DFT results

* orthorhombic ordered Si₀.₅Ge₀.₂₅Sn₀.₂₅ [Pmma], +1.6% uniaxial strain along [100]: PW91 N(E) within ~0.2 eV of EF 0.093 states/eV per atom
* monoclinic InScLa₂O₆ [P2₁/c], +1.2% biaxial strain in the (001) plane: PBEsol computed smallest valence-to-conduction band gap at the same k-point 4.180 eV
* KCO2 [C2/m]: GLLB-SC (remark: doubtful) direction-averaged hole mass mh (harmonic mean) 6.346 m_e
* orthorhombic Ni₇Pt₂Fe₃ [Pmmm]: PBE heat of formation -0.13 eV per atom
* La4BiSb [Cmmm]: AM05 (remark: doubtful: it includes the strain energy of another functional's geometry) E − E(I4mm ordering) -1.254 meV atom⁻¹
* trigonal ordered Cd₀.₅Hg₀.₅Te [P3m1], +1% biaxial strain in the (0001) plane: Stillinger-Weber (force field) average volume per atom 34.2 Å^3/atom
* wurtzite ZnSe [P63mc], +2% biaxial strain in the (0001) plane, other dimensions held: PBE (remark: doubtful) orientationally averaged electronic relative permittivity εr,∞ 7.380, long-wavelength index of refraction (isotropic average) 2.716; vs measured: unstrained ZnSe (cubic, F-43m): refractive index 2.6 (single crystal, at 633 nm); unstrained ZnSe (phase not stated): electronic permittivity 5.9 (optical dielectric constant)
* 2H-tungsten diselenide, -1% uniaxial strain along [1-100]: PBE+D3(BJ) lattice parameter a 3.258 Å, lattice constant c 12.81 Å, crystal density 9.585 g/cm3, ⟨dNN⟩ 2.529 Å, shortest Se–X distance (X in the first shell) 2.529 Å, longest Se–neighbour distance in the first coordination sphere 2.536 Å; vs measured: unstrained WSe2 (2H, P63/mmc): a = 3.286 Å, density 9.35 g/cm³
* tetragonal GeSi₂ [I4̄m2]: PBEsol lowest q = 0 optical phonon frequency ν_opt (minus sign if imaginary) 92.89 cm-1
* monoclinic ordered In₀.₂₅Ga₀.₅Al₀.₂₅As [Cm]: PBE average volume per atom 25.1 Å^3/atom
* rhombohedral Al₂CuIrSc₄ [R3̄m]: SevenNet-0 (machine-learned potential) (remark: without LO-TO splitting) highest optical phonon frequency at Γ 265 cm-1
* WC-type NbN [P-6m2]: optB88-vdW N(E) within ~0.2 eV of EF 0.117 states/eV per atom
* hexagonal HfSrSi₃O₉ [P6̄c2]: SCAN electron effective mass 0.51 m_e
* WMoN2 [P3m1]: LDA average volume per atom 11.4 Å^3/atom
* marcasite-type ruthenium diantimonide [Pnnm], +1.5% biaxial strain in the (100) plane: PBEsol (remark: without LO-TO splitting) highest optical phonon frequency at Γ 241 cm-1
* orthorhombic TiHfPbSrO₆ [Pmmm], +3% biaxial strain in the (001) plane: PET-OMAD-S+D3(BJ) (machine-learned potential) energy relative to the unstrained structure 22.11 meV atom⁻¹, mean biaxial stress (tension positive) 8.889 GPa
* cubic Ag₄ScMg₃ [Im3̄m]: vdW-DF-C09 (remark: doubtful: it includes the strain energy of another functional's geometry) heat of formation -0.22 eV per atom
* tetragonal SnGe₂Se₃ [I4/mmm]: PBE average volume per atom 24.5 Å^3/atom
* YScIn2N4 [Cm]: PBEsol direction-averaged hole mass mh (harmonic mean) 0.555 m_e
* hexagonal ZnLiB₂ [P6̄m2], at 2 GPa: PBE lattice parameter a 3.841 Å, lattice constant c 3.203 Å, crystal density 3.811 g/cm3, ⟨dNN⟩ 1.910 Å, shortest Zn–X distance (X in the first shell) 2.218 Å, longest Zn–neighbour distance in the first coordination sphere 2.218 Å
* orthorhombic VTiSi₂ [Pmmm]: PW91 average volume per atom 13.8 Å^3/atom
* rhombohedral ordered Cd₀.₇₅Zn₀.₂₅Se₀.₂₅Te₀.₇₅ [R3m], at 1.5 GPa: SCAN direction-averaged hole mass mh (harmonic mean) 0.213 m_e
* trigonal ordered GaTe₀.₂₅Se₀.₅S₀.₂₅ [P3m1], P3m1 order with 0% unlike pairs: LDA (remark: doubtful: it includes the strain energy of another functional's geometry) configurational energy relative to the ordered P3m1 structure containing 25% unlike pairs 0.540 meV atom⁻¹
* monoclinic ordered Ta₁.₅Nb₀.₅O₅ [Pm]: PBEsol lattice parameter a 3.842 Å, b-axis lattice constant 3.861 Å, lattice constant c 13.02 Å, crystal density 6.841 g/cm3, ⟨dNN⟩ 1.930 Å, β angle of the conventional unit cell 90.24 °
* rhombohedral GaAuTe₂ [R3m], on the lattice of AuInTe2: r²SCAN computed band-gap energy 0.00 eV
* α-PbO2-type SnO2 [Pbcn]: PBEsol incompressibility 183 GPa; vs measured: bulk modulus 208 GPa (powder, X-ray diffraction in a diamond anvil cell)
* rhombohedral ordered NiGe₀.₂₅Si₀.₇₅ [R3], +1.2% uniaxial strain along [1-100]: MACE-MPA-0 (machine-learned potential) average volume per atom 11.7 Å^3/atom
* monoclinic Zr₂WHfSi₄ [Pm], -1% uniaxial strain along [010]: PBE N(E) within ~0.2 eV of EF 0.446 states/eV per atom
* orthorhombic HfSi₃CGe₃ [Pmm2]: PET-OMAD-S (machine-learned potential) average volume per atom 19.3 Å^3/atom
* trigonal ordered Ga₀.₂₅Al₀.₇₅N [P3m1], -0.8% uniaxial strain along [0001]: LDA lowest q = 0 optical phonon frequency ν_opt (minus sign if imaginary) 132.9 cm-1
* orthorhombic ordered Zr₀.₅Ti₄.₅Ge₃ [Amm2], -1.6% biaxial strain in the (010) plane: PBEsol average volume per atom 15.7 Å^3/atom
* trigonal Sn₂TiS₆ [P3̄m1], -0.8% biaxial strain in the (0001) plane: PBE+D3(BJ) direction-averaged hole mass mh (harmonic mean) 0.968 m_e, energy relative to the unstrained structure 1.494 meV atom⁻¹, mean biaxial stress (tension positive) -1.312 GPa